Computed values

Q: What does GGA-PBEsol give for VIr3 (Pm-3m)?
A: The calculated band gap is 0.0 eV.

Task: estimate the HSE06 result for WNbV2C3 (R3m).
Answer: calculated band gap 0.0 eV

Task: estimate the HISS result for C5FeO5 (C2/c).
Answer: calculated band gap 5.3 eV

Task: estimate the r2SCAN+rVV10 result for KLaZrSnO6 (I-4).
Answer: calculated band gap 4.4 eV

Q: What does mBEEF give for GeH4 (I-43m) (under an applied pressure of 1 GPa)?
A: The calculated band gap is 7.1 eV.

Task: estimate the HSE06 result for In2Ga2STe5 (Cm) ((100) biaxial strain, ε_∥ = +4.5%, ε_⊥ = 0).
Answer: calculated band gap 0.7 eV

Task: estimate the HSE06 result for cubic Hf3N4 (I-43d) (under uniaxial strain of +2.4% in the [111] direction).
Answer: calculated band gap 2.0 eV
In the lab, unstrained Hf3N4 (I-43d) shows a band gap of 1.8 eV (at an unstated temperature, by x-ray absorption and emission).

Q: What does HSE06 give for Ca2BiNbO6 (C2/m)?
A: The calculated band gap is 2.9 eV.

Task: estimate the HSE06 result for YAlCO (R-3m).
Answer: calculated band gap 1.3 eV

Q: What does GGA-PBEsol give for Co2N (Pnnm)?
A: The calculated band gap is 0.0 eV.

Q: What does optB88-vdW give for Hf4CdGaN2 (P-6m2)?
A: The calculated band gap is 0.0 eV.

Task: estimate the GGA-PBEsol result for Pd2B (Pnnm) (under uniaxial strain of -1.6% in the [010] direction).
Answer: calculated band gap 0.0 eV